Calculated properties

In the lab, TiO2 (I41/amd) shows a volume of 11.36 Å³/atom (diffraction). r²SCAN predicts that anatase titania has a volume per atom of 11.4 Å³/atom.
In the lab, unstrained V2O5 (Pmmn) shows a volume of 12.80 Å³/atom (292 K, diffraction). PET-OMAD-S (machine-learned potential) predicts that V2O5 (Pmmn) (+2% uniaxial strain along [100]) (remark: doubtful: it relaxed to a cell whose proportions differ from the given one's by over 8%) has a volume per atom of 13.0 Å³/atom.